Calculated properties

With PBE, we obtain for hcp cadmium metal (No. 194) (+1.6% [0001] uniaxial strain) a volume of 23.2 Å³/atom. When unstrained Cd (P63/mmc) is measured, the volume is 21.59 Å³/atom (diffraction).